With PBE, we obtain for Ba2NF in P-3m1 (biaxially strained by +3% in the (0001) plane) a mean electron mass of 0.32 electron masses.
Calculations on YLuO3 in P3m1 (biaxially strained by +1.2% in the (0001) plane) with revTPSS yield an energy relative to the unstrained cell of 3.131 meV/atom and a mean in-plane stress, positive in tension of 3.359 GPa.
With HSE06@PBE, we obtain for ordered Ge0.5Si0.5O2 in C2 (biaxially strained by -0.75% in the (001) plane) a calculated band gap of 5.92 eV.
With PBE, we obtain for TiTa in R-3m a density of 10.52 g/cm³, a mean distance to the nearest neighbour of 2.943 Å, a lattice constant a of 2.947 Å, a lattice constant c of 14.41 Å and a shortest distance from Ti to another atom of 2.943 Å.
Calculations on ordered Zr0.75Ti0.25O2 in I-42m (biaxially strained by +1% in the (110) plane) with SevenNet-l3i5 (machine-learned potential) yield a volume of 11.5 Å³ per atom.
Measurements on MoSSe (P3m1) find a band gap of 1.96 eV (film, 1 layer, 13 K, scanning tunnelling spectroscopy). Calculations on MoSSe in P-6m2 with SCAN yield a calculated band gap of 0.72 eV.
Calculations on NaBiTi2O6 in R3 (under 4 GPa pressure) with SevenNet-0+D3(BJ) (machine-learned potential) yield a volume of 11.4 Å³ per atom.
Calculations on Sr2NbTiO6 in P4/mmm (biaxially strained by +4.5% in the (001) plane) with PET-OMAD-S (machine-learned potential) yield a volume of 13.3 Å³ per atom.
With PBEsol, we obtain for Sc2CS in P3m1 a Poisson's ratio (Hill average) of 0.391, a longitudinal speed of sound in a polycrystal of 6.186 km/s, a transverse speed of sound in a polycrystal of 2.614 km/s and an elastic Debye temperature of 327.2 K.
As measured, MnAlGe (P4/nmm) has a volume of 15.15 Å³/atom (diffraction). Calculations on Cu2Sb-type MnAlGe in P4/nmm with SevenNet-l3i5 (machine-learned potential) yield a volume of 14.9 Å³ per atom.
Calculations on ordered In0.25Ga0.75Te0.5Se0.5 in P3m1 ([0001] axis strained by +2%, remaining dimensions unchanged) with PBE+D3(BJ) yield a lowest optical phonon at the zone centre (negative if imaginary) of 16.86 cm⁻¹.
With PBEsol, we obtain for Hf2CoNi3Si4 in C222 (-2% [100] uniaxial strain) a longest distance from Co to its first shell of neighbours of 2.229 Å and a mean transverse strain of 0.556 %.
Calculations on Sr2RhO4 in I4/mmm (at 15 GPa) with PBE yield a net moment of 0.00 μB per atom.
With PBEsol, we obtain for ordered Hf0.25Zr0.5Ti0.25N in Pmm2 (+2% [100] uniaxial strain) a density of states within about 0.2 eV of the Fermi level of 0.284 states/eV per atom.
With PBE, we obtain for Au2BiSbS4 in Cc ([001] axis strained by +1.5%, remaining dimensions unchanged) a hole mass (harmonic mean over directions) of 0.644 m_e, an energy relative to the unstrained cell of 0.289 meV/atom and a uniaxial stress, positive in tension of 0.186 GPa.
Calculations on gamma-TiH in P4_2/mmc with PBEsol yield an energy of formation of -0.44 eV per atom.
With SevenNet-0 (machine-learned potential), we obtain for Fe2Pt3AuNi2 in Pmm2 a bulk modulus of 177 GPa.
Calculations on a sheet of SnZnO2 with r2SCAN yield a calculated smallest direct gap of 1.359 eV.
Calculations on Ta2Ru2PtCo3 in C2/m with LDA (VWN) yield a density of states within about 0.2 eV of the Fermi level of 0.988 states/eV per atom.
With PBEsol, we obtain for RuPd2Ni3Si3 in Amm2 an energy of formation of -0.62 eV per atom.
Calculations on Bi2SbGaTe6 in Cm with rev-vdW-DF2 (remark: doubtful) yield a density of states within about 0.2 eV of the Fermi level of 0.156 states/eV per atom.
With PBEsol, we obtain for ordered Sc0.25Ga0.25Al0.5N in P3m1 (biaxially strained by -1.5% in the (0001) plane) a volume of 11.4 Å³ per atom.
With PBE, we obtain for Mn3SnC in Pm-3m (biaxially strained by -1% in the (001) plane) a volume of 11.7 Å³ per atom.
With PBE, we obtain for InTe2 in P-3m1 (biaxially strained by +2% in the (001) plane) a density of states within about 0.2 eV of the Fermi level of 0.581 states/eV per atom, an energy relative to the unstrained cell of 4.118 meV/atom and a mean in-plane stress, positive in tension of 1.126 GPa.
With r2SCAN+D3(BJ), we obtain for HfTi4S3Se7 in P3m1 (+1.2% biaxial strain in the (0001) plane) (remark: doubtful) a density of states within about 0.4 eV of the Fermi level of 0.181 states/eV per atom.
With PET-OMat-S (machine-learned potential), we obtain for ZrTi2NiSi4 in Pmm2 (remark: without LO-TO splitting) a top optical phonon of 391 cm⁻¹.
Calculations on Ni4AgCuSn2 in R-3m with PBE yield a lattice constant a of 4.302 Å, a lattice constant c of 21.20 Å, a density of 9.433 g/cm³, a mean distance to the nearest neighbour of 2.573 Å, a shortest distance from Sn to its first shell of neighbours of 2.576 Å and a longest distance from Sn to its first shell of neighbours of 3.052 Å.
With PBE+D3, we obtain for Na6CdI8 in Fm-3m an energy of formation of -1.51 eV per atom.
With PET-OMat-S (machine-learned potential), we obtain for CoNiZnSn in P4mm (biaxially strained by +1.2% in the (001) plane) an energy relative to the unstrained cell of 1.871 meV/atom and a mean in-plane stress, positive in tension of 1.857 GPa.
Calculations on HfZrIrP in Pm with PBEsol (remark: doubtful: it includes the strain energy of another functional's geometry) yield an energy of formation of -1.09 eV per atom.
Calculations on Ga3ScO6 in R3 with MACE-MPA-0 (machine-learned potential) (remark: without LO-TO splitting) yield a top optical phonon of 637 cm⁻¹.
With PBEsol, we obtain for Ca2LaCP in P4mm (under 4 GPa pressure) a density of states within about 0.2 eV of the Fermi level of 0.324 states/eV per atom.